The Ag_Ni defect (site 1 of 4) in Fe6PtPdNi4 (space group P4mm) (12.5% Ag) was studied in PBEsol, where its lattice constant a equals 2.576 Å, its lattice constant c equals 21.64 Å, its mean distance from the doped site to its 12 nearest neighbours equals 2.612 Å and its change in volume per atom equals 2.243 %.
P substituting for Te (next to 3 Mn and 1 Pd) in MnPdTe2 (space group R3m) (1 in 14) was studied in r2SCAN+rVV10, where its lattice constant a equals 4.104 Å, its lattice constant c equals 20.85 Å, its mean distance from the doped site to its 4 nearest neighbours equals 2.358 Å and its change in volume per atom equals -1.115 %.
InGa4P5 (space group I-4m2) was studied in HSE06, where its lattice constant a equals 3.915 Å, its lattice constant c equals 27.83 Å, its density equals 4.271 g/cm³, its mean distance to the nearest neighbour equals 2.387 Å and its shortest distance between two atoms equals 2.370 Å.
The Ga_Sn defect in Ag5InSn (space group P4/mmm) (1 in 4) was studied in r2SCAN, where its lattice constant a equals 4.157 Å, its lattice constant c equals 8.045 Å, its mean distance from the doped site to its 8 nearest neighbours equals 2.747 Å and its change in volume per atom equals -1.518 %.
The Ta_Ti defect in karrooite (MgTi2O5) (1 in 12) was studied in r2SCAN, where its lattice constant a equals 3.750 Å, its lattice constant b equals 9.743 Å, its lattice constant c equals 10.05 Å, its mean distance from the doped site to its 6 nearest neighbours equals 1.987 Å and its change in volume per atom equals 1.136 %.
Within r2SCAN, Hf2MoPd (space group Fm-3m) is found to have a lattice constant a of 6.584 Å.
Sr2In3Bi2 (space group C2/m) was studied in PBEsol, where its lattice constant a equals 11.60 Å, its lattice constant b equals 5.225 Å, its lattice constant c equals 7.433 Å, its density equals 7.151 g/cm³, its mean distance to the nearest neighbour equals 3.128 Å and its β of the conventional cell equals 104.8 °.
Sn7ZnO8 (space group Amm2) was studied in r2SCAN+D3(BJ), where its lattice constant a equals 3.797 Å, its lattice constant b equals 7.574 Å and its lattice constant c equals 19.10 Å.
Within r2SCAN, SrNiCuSi (space group P-6m2) is found to have a lattice constant a of 4.060 Å, a lattice constant c of 10.58 Å, a density of 5.230 g/cm³, a mean distance to the nearest neighbour of 2.524 Å and a shortest distance between two atoms of 2.353 Å.
The Cl_N defect in antiperovskite Ti3InN (11.1% Cl) was studied in PBEsol, where its lattice constant a equals 4.184 Å, its mean distance from the doped site to its 6 nearest neighbours equals 2.283 Å and its change in volume per atom equals 2.609 %.
Ta2WMn (space group Pmma) was studied in r2SCAN, where its lattice constant a equals 4.465 Å, its lattice constant b equals 3.143 Å, its lattice constant c equals 8.870 Å, its density equals 16.02 g/cm³, its mean distance to the nearest neighbour equals 2.660 Å and its mean distance from W to its 14 nearest neighbours equals 2.933 Å.
Sr2Ir4SnSb3 (space group C222) was studied in r2SCAN, where its lattice constant a equals 6.335 Å, its lattice constant b equals 6.346 Å and its lattice constant c equals 10.91 Å.
In5AlAs3Sb3 (space group Amm2) was studied in PBEsol, where its lattice constant a equals 17.36 Å, its lattice constant b equals 5.724 Å, its lattice constant c equals 5.902 Å, its density equals 6.747 g/cm³, its mean distance to the nearest neighbour equals 2.792 Å and its shortest distance between two atoms equals 2.702 Å.
Within HSE06, CdZn6O7 (space group Imm2) is found to have a lattice constant a of 3.270 Å, a lattice constant b of 23.08 Å and a lattice constant c of 4.624 Å.
Within r2SCAN, the In_Pb defect (site 3 of 4) in MgPb7Se8 (space group P-1) (1 in 14) is found to have a lattice constant a of 4.279 Å, a lattice constant b of 7.475 Å, a lattice constant c of 14.27 Å, a mean distance from the doped site to its 6 nearest neighbours of 2.970 Å and a change in volume per atom of -1.068 %.
Within PBEsol, the P_S defect (next to 2 Cu and 2 Fe) in CuFe2S3 (space group Pnma) (1 in 12) (remark: doubtful: the run may have ended in a false, metastable or unconverged electronic or spin state) is found to have a lattice constant a of 5.856 Å, a lattice constant b of 9.665 Å, a lattice constant c of 6.191 Å, a mean distance from the doped site to its 4 nearest neighbours of 2.218 Å and a change in volume per atom of -0.224 %.
The Li_Ni defect in tetragonal spinel NiCr2O4 (1 in 4) was studied in PBEsol (remark: doubtful), where its lattice constant a equals 5.807 Å, its lattice constant c equals 8.215 Å, its mean distance from the doped site to its 4 nearest neighbours equals 1.950 Å and its change in volume per atom equals 0.087 %.
The Re_Pt defect (10-fold site) in Pt3Ge2 (space group Cmcm) (5.56% Re) was studied in r2SCAN, where its lattice constant a equals 3.496 Å, its lattice constant b equals 12.17 Å, its lattice constant c equals 7.600 Å, its mean distance from the doped site to its 10 nearest neighbours equals 2.730 Å and its change in volume per atom equals -0.136 %.
The Cu_Pd defect (5-fold site) in LaPd2Al4Si (space group P4/nmm) (1 in 8) was studied in r2SCAN, where its lattice constant a equals 5.982 Å, its lattice constant c equals 8.227 Å, its mean distance from the doped site to its 5 nearest neighbours equals 2.499 Å and its change in volume per atom equals -0.565 %.
Pb substituting for Ag in Ag2IrF6 (space group P-31m) (1 in 6) was studied in r2SCAN, where its lattice constant a equals 5.557 Å, its lattice constant c equals 4.973 Å, its mean distance from the doped site to its 6 nearest neighbours equals 2.455 Å and its change in volume per atom equals 0.530 %.
As substituting for Ag in AgInSe2 (space group R-3m) (1 in 13) was studied in r2SCAN, where its lattice constant a equals 3.978 Å, its lattice constant c equals 19.79 Å, its mean distance from the doped site to its 6 nearest neighbours equals 2.742 Å and its change in volume per atom equals 0.154 %.
Within HSE06, γ-TeO2 (space group P212121) is found to have a lattice constant a of 4.487 Å, a lattice constant b of 4.937 Å, a lattice constant c of 8.906 Å, a density of 5.373 g/cm³, a mean distance to the nearest neighbour of 1.862 Å and a shortest distance between two atoms of 1.849 Å. When it is measured, a = 4.343 Å (single crystal, 296 K, single-crystal X-ray diffraction, on the paper's own axes). When TeO2 (tetragonal, P41212) is measured, the density is 5.99 g/cm³ (298 K, X-ray density).
The In_Ga defect (next to 1 N) in Ga7AlN5As3 (space group P3m1) (1 in 14) was studied in r2SCAN, where its lattice constant a equals 7.017 Å, its lattice constant c equals 5.750 Å, its mean distance from the doped site to its nearest neighbour equals 2.112 Å and its change in volume per atom equals 1.833 %.
The Ag_Ni defect (next to 3 Ge, 3 Ni, 1 Pt and 3 Si) in Pt3Ni5Ge3Si5 (space group Cm) (1 in 10) was studied in r2SCAN, where its lattice constant a equals 10.71 Å, its lattice constant b equals 7.053 Å, its lattice constant c equals 7.997 Å, its mean distance from the doped site to its 10 nearest neighbours equals 2.659 Å and its change in volume per atom equals 2.502 %.